triiron phosphide in I-4 was studied in HSEsol, where its mean atomic volume equals 11.6 Å3/atom.
DyFeO3 in Pnma was studied in GGA-PBE, where its mean atomic volume equals 11.4 Å3/atom. In the lab, it shows a volume of 11.31 Å³/atom (293 K, diffraction).
Within HSE, SrZrO3 in Pnma is found to have a mean atomic volume of 13.8 Å3/atom. As measured, it has a volume of 13.79 Å³/atom (diffraction).
ScNi in Pm-3m was studied in PBE0, where its mean atomic volume equals 15.6 Å3/atom. When ScNi (Pm-3m) is measured, the volume is 15.94 Å³/atom (diffraction).